{"formula": "monoclinic indium gallium aluminum oxide In2GaAlO6", "sg": "Cm, monoclinic", "xc": "SevenNet-0 (machine-learned potential)", "bulk modulus B [GPa]": 107}
{"formula": "monoclinic C10H6O6", "sg": "C2/c, monoclinic", "case": "at p = 3 GPa", "xc": "HSE06+D3", "unit-cell parameter a [angstrom]": 12.41, "length of lattice vector b [angstrom]": 6.379, "unit-cell parameter c [angstrom]": 9.853, "density [g cm⁻³]": 1.909, "mean nearest-neighbour (NN) spacing [angstrom]": 1.169, "smallest first-neighbour distance of hydrogen [angstrom]": 1.014, "experimental value": "C10H6O6 (C2/c): a = 13.226, b = 6.747, c = 10.358 Å (296 K, X-ray diffraction, on the paper's own axes)"}
{"formula": "orthorhombic Ga2In2As3Sb", "sg": "Fmm2, orthorhombic", "xc": "HSE03", "remark": "doubtful: the gap is so narrow that the bands may be inverted", "electron effective mass m* [mₑ]": 0.02}
{"formula": "cubic CO2", "sg": "Fm-3m, cubic", "xc": "hybrid DFT (HSE06)", "remark": "doubtful: it includes the strain energy of another functional's geometry", "formation energy from the elements [eV/atom]": 2.89}
{"formula": "hexagonal Ti", "sg": "P6/mmm, hexagonal", "xc": "SCAN+rVV10", "volume per atom [Å³/atom]": 16.9, "experimental value": "Ti (P63/mmc): volume 17.64 Å³/atom (diffraction)"}
{"formula": "cubic Li-Pt-In compound Li2PtIn", "sg": "F-43m, cubic", "xc": "DFT (r2SCAN)", "density of states within about 0.2 eV of the Fermi energy [states/eV per atom]": 0.340, "⟨vF⟩ [10⁵ m/s]": 9.195, "G_VRH [GPa]": 24.72, "isotropic Young's modulus in the Voigt–Reuss–Hill (VRH) scheme [GPa]": 67.11, "elastic stiffness coefficient c11 [GPa]": 90.26, "elastic stiffness coefficient c12 [GPa]": 72.39}
{"formula": "tetragonal cesium indium bromide Cs2InBr5", "sg": "P4/mmm, tetragonal", "case": "constrained to the Cs2InCl5 lattice", "xc": "DD-r²SCANH", "calculated VBM–CBM gap [eV]": 4.36}
{"formula": "C6H4ClNO2", "sg": "P-1", "case": "at 3 GPa", "xc": "r²SCAN+rVV10", "hole effective mass mh* harmonically averaged over directions [mₑ]": 2.521}